Computed values

Q: What does hybrid DFT (HSE06) give for Si$_{\mathrm{C}}$ in GaTi$_2$C MAX phase (dopant: Si, 12.5%)?
A: The DOS near E$_F$ (about ±0.4 eV) is 0.292 states/eV per atom.

Task: estimate the DFT (r2SCAN) result for Ac$_2$Li$_6$As$_3$P [No. 8].
Answer: mean atomic volume 20.2 Å^3/atom

Task: estimate the MS0 result for neutral As$_{\mathrm{Al}}$ (site 8 of 8) in Al$_8$PAs$_5$Sb$_2$ [No. 8] (vs. pure elements, 48 atoms/cell) (remark: doubtful: it includes the strain energy of another functional's geometry).
Answer: defect formation energy 1.81 eV

Q: What does HISS give for the (10$\bar{1}$0) surface plane of CuPt$_3$Sc$_3$Ge$_2$ [No. 189] (slab thickness = 22.7 Å) (remark: doubtful: it includes the strain energy of another functional's geometry)?
A: The γ$_{surf}$ is 1.96 J m-2.

Task: estimate the r²SCAN+D3(BJ) result for Si$_{\mathrm{Ga}}$ (site 3 of 6) in Ga$_3$N$_2$As [No. 156] (substituted fraction x = 1/18).
Answer: DOS near E$_F$ (about ±0.4 eV) 0.138 states/eV per atom

Q: What does DFT (PBEsol) give for Ag$_3$AsS$_3$ (silver orthothioarsenite) [No. 161]?
A: The mean atomic volume is 20.5 Å^3/atom.
Experimentally, it has a volume of 20.83 Å³/atom (35 K, diffraction).

Task: estimate the DFT (r2SCAN) result for W substituting for Sn in Cu3Sn [P63/mmc] (25% W).
Answer: lattice parameter along the a axis 5.391 Å, unit-cell parameter c 4.330 Å, average distance from the dopant site to its 12 nearest neighbors 2.673 Å and per-atom volume change ΔV/V$_0$ -3.010 %

Q: What does BEEF-vdW give for Ru$_4$Ba$_4$As$_3$P [No. 107]?
A: The DOS near E$_F$ (about ±0.4 eV) is 0.644 states/eV per atom.